Computed values

Formula, Space group, Theory, V/N [Å3/atom], expt.
SrBeGe2S6, I4/mcm, r2SCAN, 25.1, -
LiMgPdSn-type TiFeCoAl, -, PBEsol, 11.8, -
Mn2TiO6, P1, r2SCAN+rVV10, 10.0, -
iridium(III) fluoride (IrF3), R-3c, PBE, 12.8, volume 12.13 Å³/atom (diffraction)